h-boron nitride, +4.5% [0001]/[1-100] shear strain by DFT-LDA (remark: doubtful: the differences between the cells may be largely numerical noise or rounding; without LO-TO splitting) → highest phonon wavenumber at q = 0 (without LO–TO splitting) 1388 cm⁻¹; vs experiment: unstrained BN (hexagonal, AA' stacking, P63/mmc): highest zone-centre phonon 1367 cm⁻¹ (infrared spectroscopy)
HgCu₂GeS₂Te₂ in Fmm2, -1.6% (010) biaxial strain by GGA-PBEsol (remark: without LO-TO splitting) → highest phonon wavenumber at q = 0 (without LO–TO splitting) 322 cm⁻¹
NiPt₂Co in P2/m, +1.2% (001) biaxial strain by r²SCAN → d_max from Pt to its first coordination shell 2.741 angstrom, perpendicular strain ε_⊥ along the (001) normal -0.775 %
Na₃Au in I4/mmm by HSE → computed energy band gap 0.00 eV
VTaSi₂As₂ in P4mm by vdW-DF3-opt1 → volume 15.2 A^3/atom
RbOsF6 in R-3m, on the lattice of CsOsF6 by GGA-PBEsol (remark: without LO-TO splitting) → highest phonon wavenumber at q = 0 (without LO–TO splitting) 659 cm⁻¹
CoSn₂ (cobalt distannide) in Fm-3m by WC → volume 19.1 A^3/atom; vs experiment: CoSn2 (I4/mcm): volume 18.42 Å³/atom (diffraction)
Ag₂RuZr in I4/mmm by r²SCAN → volume 16.9 A^3/atom
SnSi2 in P3m1, +3.6% biaxial strain in the (0001) plane, other dimensions held by r²SCAN → strain-induced change in total energy 32.62 meV atom⁻¹, ⟨σ_∥⟩ (tension positive) 5.401 GPa
SnHf₂S₂Se₄ in P3m1, +1.5% (0001) biaxial strain by r2SCAN+D3(BJ) → computed smallest valence-to-conduction band gap at the same k-point 1.717 eV
ordered Ga₀.₂₅Al₀.₇₅P₀.₂₅As₀.₇₅ in Amm2, -1.5% (001) biaxial strain by PET-OMat-S (machine-learned potential) → mean κ_lat (T = 300 K) 38.97 W/m·K, Tr(κ_L)/3 at 300 K with zero isotopic mass variance 39.52 W/m·K
ordered Ge₀.₂₅Si₀.₇₅ in P3m1 by r²SCAN → volume 20.7 A^3/atom
InRh₂Zn in Fm-3m, in the LiRh₂In lattice by TM (remark: doubtful) → average band velocity magnitude at E_F 6.860 10⁵ m/s
Zn3Pb3Se5Te in P3m1, on the lattice of Zn3Hg3Se5Te by r²SCAN → min. optical phonon freq. at Γ (imag. as negative) -44.73 cm⁻¹
In4GaAs5 in I-4 by PBEsol0+SOC → computed energy band gap 1.06 eV; vs experiment: In0.8Ga0.2As (alloy, zinc blende, F-43m): band gap 0.56 eV (film, 77 K, photoluminescence)
Mo₅W in Cmmm by r²SCAN → DOS within ~0.2 eV of E_F 0.548 states/eV per atom, direction-averaged Drude plasma frequency 8.159 eV, orientation-averaged ρλ product 6.815 10⁻¹⁶ Ω m²
SnTiGe2Te2 in P4mm, +1.2% uniaxial strain along [001] by HSE → DOS within ~0.2 eV of E_F 0.322 states/eV per atom, strain-induced change in total energy 0.734 meV atom⁻¹, uniaxial stress (tension positive) 0.850 GPa
ordered In₀.₈Ga₀.₂P in I-4 by PET-OMat-S (machine-learned potential) → volume 25.2 A^3/atom
ZnRh₂Ru in I-4m2 by HSE → computed energy band gap 0.00 eV
Sn₄Ge₇Si in P3m1, -2% (0001) biaxial strain by BLYP (remark: doubtful) → strain-induced change in total energy 6.838 meV atom⁻¹
Ir₂WSi₂ in P-3m1 by DFT-LDA → DOS within ~0.2 eV of E_F 0.717 states/eV per atom
cubic Laves phase Cr₂Nb, +1.5% (001) biaxial strain by MACE-MPA-0 (machine-learned potential) (remark: without LO-TO splitting) → highest phonon wavenumber at q = 0 (without LO–TO splitting) 296 cm⁻¹
antiperovskite K₃OI by r²SCAN → volume 29.7 A^3/atom; vs experiment: volume 29.49 Å³/atom (diffraction)
ordered SrZn₁.₅Cd₀.₅O₃ in C2 by HSE → formation enthalpy -1.79 eV/atom